{"compound": "Cs2Pt3S4", "space_group": "Fmmm", "method": "LDA", "computed band gap Eg [eV]": 1.49}
{"compound": "Y2ZrRh3", "space_group": "P-3m1", "system": "(10-10) surface, 8.2 Å film", "method": "MS-B86bl", "computed band gap Eg [eV]": 0.00}
{"compound": "PdTl2", "space_group": "I4/mcm", "system": "(101) facet, 8.7 Å thick layer", "method": "PBEsol", "computed band gap Eg [eV]": 0.00, "measured": "bulk PdTl2 (C16, I4/mcm): band gap 0 eV (a metal, no gap)"}
{"compound": "TiMn2S6", "space_group": "C2/m", "system": "nanosheet, layer count 2", "method": "HSE06", "remark": "doubtful: the k-points may have missed a band edge, or a crossing of bands", "computed band gap Eg [eV]": 0.66}
{"compound": "YScIr", "space_group": "P-62m", "system": "(10-10) facet, 12.2 Å thick layer", "method": "PBEsol", "computed band gap Eg [eV]": 0.00}
{"compound": "Nb3B2", "space_group": "P4/mbm", "method": "HSE06", "computed band gap Eg [eV]": 0.00, "measured": "band gap 0 eV (metallic, no gap)"}
{"compound": "TiPd5Cu2", "space_group": "I4/mmm", "system": "(100) surface, 9.8 Å film", "method": "r2SCAN", "computed band gap Eg [eV]": 0.00}
{"compound": "DyVO4", "space_group": "I4_1/a", "system": "(001) facet, 5.6 Å thick layer", "method": "HSE06", "computed band gap Eg [eV]": 4.79, "measured": "bulk DyVO4 (I41/amd): band gap 3.65 eV (powder, diffuse reflectance)"}
{"compound": "TaNb2Mo3", "space_group": "Amm2", "system": "(010) surface, 8.0 Å film", "method": "HSEsol", "computed band gap Eg [eV]": 0.00}
{"compound": "Fe2C", "space_group": "Pbcm", "system": "(010) facet, 9.7 Å thick layer", "method": "HSE06", "computed band gap Eg [eV]": 0.00}
{"compound": "TiBi2", "space_group": "Fddd", "system": "(100) facet, 5.7 Å thick layer", "method": "HSE06", "computed band gap Eg [eV]": 0.00}
{"compound": "ScCoP", "space_group": "Pnma", "method": "HISS", "computed band gap Eg [eV]": 0.00}
{"compound": "La2NBi", "space_group": "P4/nmm", "system": "(100) surface, 4.8 Å film", "method": "HSE06", "computed band gap Eg [eV]": 1.10}
{"compound": "AgAlSe2", "space_group": "P3m1", "method": "HSEsol", "remark": "doubtful: the cells may differ in a second way, such as a distortion that only some of them made, so their differences needn't come from the stated change", "computed band gap Eg [eV]": 1.76, "measured": "AgAlSe2 (chalcopyrite, I-42d): band gap 2.55 eV"}
{"compound": "ScTaO4", "space_group": "I4_1/a", "method": "DD-RSH-CAM", "computed band gap Eg [eV]": 6.27}
{"compound": "Mg3Pd3Ga2", "space_group": "Cmcm", "system": "(001) facet, 13.1 Å thick layer", "method": "HSE06", "computed band gap Eg [eV]": 0.00}